Simulation summary

Sb4STe5, neutral Te vacancy (site 5 of 5) in a sheet, 20-atom cell by rev-vdW-DF2 → calculated widest gap near the Fermi level 0.270 eV, calculated gap between filled and empty levels 0.270 eV
KNa2Au3As2 (R-3m), Sr substituting for Na, 1 in 8 by DFT-LDA → calculated widest gap near the Fermi level 0.204 eV, calculated gap between filled and empty levels 0.000 eV
Sn2S3Se (P3m1), Cl substituting for S (site 4 of 6), 1 in 18 by rev-vdW-DF2 → calculated widest gap near the Fermi level 0.273 eV, calculated gap between filled and empty levels 0.000 eV
ordered Ga0.5Al0.5P0.75Sb0.25 (Pm, #6), substitutional Zn on the Ga site (Zn(Ga)) (next to 3 P and 1 Sb), 1/8 substitution by r2SCAN meta-GGA → calculated widest gap near the Fermi level 0.599 eV, calculated gap between filled and empty levels 0.000 eV
ordered MoS0.5Se1.5 (P3m1, #156) by PBE0@PBE → calculated widest gap near the Fermi level 1.898 eV, calculated gap between filled and empty levels 1.898 eV
ordered Pb2SnSe1.5Te1.5 (P1, #1), neutral antisite Te on the Se sublattice (Te(Se)) (site 2 of 3), 24 atoms per supercell by M06-SX → calculated widest gap near the Fermi level 0.473 eV, calculated gap between filled and empty levels 0.473 eV
Co1 I12 Y7 (R-3, #148), neutral missing I atom (v(I)) (site 1 of 2), 40 atoms per supercell by HSE06 hybrid DFT (remark: doubtful: the cells may be in different spin or electronic states, so their differences needn't come from the stated change) → calculated widest gap near the Fermi level 0.505 eV, calculated gap between filled and empty levels 0.505 eV, largest spin moment on one atom 1.238 μB
TlAlI4 (P21/c) by HSE06 hybrid DFT → calculated widest gap near the Fermi level 4.427 eV, calculated gap between filled and empty levels 4.427 eV
YSc2In3N6 (Pmmm), Si substituting for N (next to 4 In and 2 Sc), 1 in 24 by HSE06 hybrid DFT → calculated widest gap near the Fermi level 0.343 eV, calculated gap between filled and empty levels 0.343 eV, net spin moment of the cell 1 μB, largest spin moment on one atom 0.347 μB
ordered Ge0.75Si0.25 (P3m1, #156) by HSE06 hybrid DFT → calculated widest gap near the Fermi level 0.701 eV, calculated gap between filled and empty levels 0.701 eV
ordered In0.8Al0.2P0.8As0.2 (I-4m2, #119), substitutional Zn on the In site (Zn(In)) (next to 4 P), 5% Zn doping by HSE06 hybrid DFT → calculated widest gap near the Fermi level 1.484 eV, calculated gap between filled and empty levels 0.000 eV
Be2 F5 Rb1 (C2, #5), substitutional Cs on the Rb site (Cs(Rb)), 25% Cs doping by HSE06 hybrid DFT → calculated widest gap near the Fermi level 9.257 eV, calculated gap between filled and empty levels 9.257 eV
anticotunnite Li2O by MGGAC → calculated widest gap near the Fermi level 7.372 eV, calculated gap between filled and empty levels 7.372 eV [experiment: Li2O (Fm-3m): band gap 8.0 eV]
zinc-blende MgSe (F-43m), Ag substituting for Mg, 1 in 27 by B3LYP → calculated widest gap near the Fermi level 2.727 eV, net spin moment of the cell 1 μB, largest spin moment on one atom 0.171 μB [experiment: undoped MgSe (zincblende, F-43m): band gap 4.0 eV]
As2 In1 K2 Na1 (C2/c, #15), neutral antisite K on the In sublattice (K(In)), 24 atoms per supercell by r2SCAN meta-GGA (remark: doubtful: the moment doesn't fit the electron count, so bands are partly filled on this k-mesh) → calculated widest gap near the Fermi level 0.920 eV, calculated gap between filled and empty levels 0.000 eV
ordered Cd0.5Hg0.25Zn0.25Te (P-42m, #111) by HSE06 hybrid DFT → calculated widest gap near the Fermi level 1.207 eV, calculated gap between filled and empty levels 1.207 eV